First-principles data

crystal, space group, case, functional, remark, result, experimental value
diamond-cubic Ge, Fd-3m, -, HSEsol, -, atomic volume 22.3 A^3/atom, volume = 22.63 Å³/atom (diffraction)
Ga₁₅Mo₈BO₄₈, Fmm2, -, r2SCANh, -, atomic volume 10.2 A^3/atom, -
Y₃AlN₂, P6₃/mmc, -, DFT (r2SCAN), -, atomic volume 18.4 A^3/atom, -
CeNiGe, P6₃/mmc, (0001)-oriented surface, DFT (r2SCAN), -, surface energy γ 1.38 J/m², -
ZrVO₄, P2/c, -, r2SCANh, -, maximum on-site magnetic moment 0.76 μ_B; J_s 0.00 T; energy of the lowest non-ferromagnetic order relative to the ferromagnetic state -2 meV per magnetic atom, -
Ba₇CaW₁₆O₄₈(TeO₃)₈, Cm, -, DFT (r2SCAN), -, ρ 6.58 g/cm3; energy relative to the most stable decomposition products 6 meV atom⁻¹; E_coh per atom 5.81 eV atom⁻¹, -
Zn8Te7Se, F-43m, -, r2SCAN+rVV10, -, atomic volume 27.4 A^3/atom, -
La10S19, P42/n, -, r2SCAN+rVV10, -, shear modulus μ 42 GPa; tensile modulus 107 GPa, -
Ag₅Ga, C2/m, -, r2SCAN+rVV10, -, enthalpy of formation 0.00 eV atom⁻¹, -
CoSn, P6₃/mmc, -, DFT (r2SCAN), the magnetic order is undecided, magnetization M 0.00 Bohr magnetons per atom, -
stibnite Sb2S3, Pnma, "neutral S vacancy, S-rich", r2SCAN+rVV10, -, defect formation energy 1.72 eV, -
Ti₆SiC₄, Cmcm, -, DFT (r2SCAN), -, atomic volume 11.8 A^3/atom, -